Calculated properties

Task: estimate the HSE06 result for Zn3Cd3S2Te4 in P3m1, trigonal (strained +3.38% in shear between [1-100] and [0001]) (remark: without LO-TO splitting).
Answer: maximum zone-center phonon frequency (no LO-TO splitting) 313 1/cm

Task: estimate the PBEsol result for ZrRh2Au in P4/mmm (remark: without LO-TO splitting).
Answer: maximum zone-center phonon frequency (no LO-TO splitting) 203 1/cm

Task: estimate the HSE06 result for Mo2WNb in F-43m, cubic (remark: without LO-TO splitting).
Answer: maximum zone-center phonon frequency (no LO-TO splitting) 258 1/cm

Q: What does r2SCAN give for wolframite-type TaScO4 in P2/c, monoclinic (-3% strain along [010], no Poisson relaxation) (remark: without LO-TO splitting)?
A: The maximum zone-center phonon frequency (no LO-TO splitting) is 853 1/cm.

Q: What does MACE-MPA-0 (machine-learned potential) give for NaZr2PTe2 in R-3m (remark: without LO-TO splitting)?
A: The maximum zone-center phonon frequency (no LO-TO splitting) is 330 1/cm.

Task: estimate the PET-MAD-S 1.6 (machine-learned potential) result for Sc2C3N6 in C2/m, monoclinic (remark: without LO-TO splitting).
Answer: maximum zone-center phonon frequency (no LO-TO splitting) 2073 1/cm

Q: What does SevenNet-l3i5 (machine-learned potential) give for RhTa4 in I4/m, tetragonal (remark: doubtful: it relaxed to a cell whose proportions differ from the given one's by over 8%; without LO-TO splitting)?
A: The maximum zone-center phonon frequency (no LO-TO splitting) is 149 1/cm.

Task: estimate the HSE06 result for Ti3Zn in Pm-3n (remark: without LO-TO splitting).
Answer: maximum zone-center phonon frequency (no LO-TO splitting) 356 1/cm

Task: estimate the PBEsol result for wurtzite ZnO in P63mc (+0.5% uniaxial strain along [1-100]) (remark: without LO-TO splitting).
Answer: maximum zone-center phonon frequency (no LO-TO splitting) 529 1/cm
Measurements on ZnO (P63mc) find a highest zone-centre phonon of 552 cm⁻¹ (the silent B1 mode, at 10 K, by inelastic neutron scattering, on a single crystal).

Q: What does PET-MAD-S 1.6 (machine-learned potential) give for In2Pd4La in I4/mmm, tetragonal (remark: without LO-TO splitting)?
A: The maximum zone-center phonon frequency (no LO-TO splitting) is 216 1/cm.

Task: estimate the LDA result for ordered In0.5Ga0.5Se in P3m1, trigonal (remark: without LO-TO splitting).
Answer: maximum zone-center phonon frequency (no LO-TO splitting) 273 1/cm

Q: What does r2SCAN give for LiSi2As3 in Imm2, orthorhombic (remark: without LO-TO splitting)?
A: The maximum zone-center phonon frequency (no LO-TO splitting) is 423 1/cm.